First-principles data

According to DFT-HSE06, Ti2ZrMoSe6S2 [C2] has a theoretical E_gap of 0.00 eV.
At the rVV10 level, NbMoS2Se2 [C2/m] shows a theoretical E_gap of 0.00 eV.
According to DFT-HSE06, Pd7ZnSb2As2 [I4/mmm] has a theoretical E_gap of 0.00 eV.
At the DFT-r2SCAN level, calcite-type LuBO3 shows a theoretical E_gap of 5.75 eV.
At the DFT-r2SCAN level, Ti5In2Bi [Fmmm] shows a theoretical E_gap of 0.00 eV.
According to TASK, Sc2As [P4/nmm] has a theoretical E_gap of 0.00 eV.
As measured, SrTa2O6 (phase not stated) has a band gap of 4.4 eV (powder). At the DFT-PBEsol level, SrTa2O6 [P-31m] shows a theoretical E_gap of 4.39 eV.
According to rVV10, the (110) surface of Au8Sb [I4/mmm] (12.6 Å film) has a theoretical E_gap of 0.00 eV.
In experiments on SiSbTe3 (R-3), the band gap is 0.6 eV (powder, optical absorption edge). At the HSE06+D3(BJ) level, SiSbTe3 [R-3] shows a theoretical E_gap of 0.78 eV.
At the PBEsol+DMFT level, a (11-20)-oriented surface of Ti3InS6 [R-3] (d_slab = 5.8 Å) shows a theoretical E_gap of 0.00 eV.
According to PBEsol+D3(BJ), a (010)-oriented surface of GaAlS2Se [Cm] (d_slab = 11.2 Å) has a theoretical E_gap of 1.91 eV.
At the HSEsol level, a (001)-oriented surface of Ag3Al [C2/c] (d_slab = 7.0 Å) shows a theoretical E_gap of 0.00 eV.